Calculated properties

| formula | symmetry | case | method | remark | volume [Å³/atom] | experiment |
|---|---|---|---|---|---|---|
| tetragonal GaAl4As5 | #119 | - | DFT-HSE06 | - | 22.9 | - |
| tetragonal VAu | #123 | - | DFT-PBEsol | - | 14.9 | - |
| orthorhombic VMnIrNi | #47 | - | DFT-PBEsol | doubtful | 12.0 | - |
| Pb3SeTe2 | Cmmm | at 8 GPa | DFT-PBEsol | - | 25.1 | - |
| tetragonal MgGa6Al | #123 | at 7.5 gigapascals | HSEsol | - | 15.8 | - |
| HgGaTe2 | I4/mcm | - | PET-MAD-S 1.6 (machine-learned potential) | - | 28.6 | - |
| tetragonal CoNi5Si3 | #119 | - | DFT-PBEsol | - | 12.0 | - |
| trigonal B2NSb | #156 | - | r²SCAN+rVV10 | - | 13.9 | - |
| tetragonal YHfPt2 | #123 | - | DFT-PBEsol | - | 19.3 | - |
| gamma-TiCu | P4/nmm | - | DFT-PBEsol | - | 13.8 | volume 14.22 Å³/atom (diffraction) |
| Li2SnGeTe4 | Cm | - | DFT-PBEsol | - | 29.0 | - |
| tetragonal Ta3Ag2 | #139 | - | DFT-r2SCAN | - | 17.6 | - |
| C2Br6Zn | P21/c | at 2 GPa | HSE06+D3 | - | 26.3 | - |
| trigonal HgZn3S3Se | #156 | - | DFT-PBEsol | - | 21.4 | - |
| WRh2Co | Ama2 | - | PET-OMat-S (machine-learned potential) | - | 13.5 | - |
| MgSc4Al5 | P4/mmm | - | DFT-HSE06 | - | 19.2 | - |